Measurements on MnS (F-43m) find a = 5.6 Å (sphalerite, 298 K). Calculations on β-MnS [F-43m, cubic] with PBE0 yield a lattice constant a of 5.613 Å.

In the lab, HfPd3 (P63/mmc) shows a = 5.595, c = 9.192 Å (DO24). With PBE+D3, we obtain for D024 HfPd3 [P63/mmc] a lattice constant a of 5.603 Å and a lattice constant c of 9.192 Å.

As measured, CsErZnTe3 (Cmcm) has a = 4.36, b = 16.706, c = 11.534 Å (153 K, diffraction, on the paper's own axes). With PBE, we obtain for CsErZnTe<sub>3</sub> [Cmcm, orthorhombic] a lattice constant a of 4.413 Å, a lattice constant b of 17.341 Å and a lattice constant c of 11.665 Å.

Experimentally, ErPO4 (I41/amd) has a = 6.863, c = 6.007 Å (zircon). Calculations on ErPO4 [I41/amd] with r2SCAN yield a lattice constant a of 6.835 Å and a lattice constant c of 5.971 Å.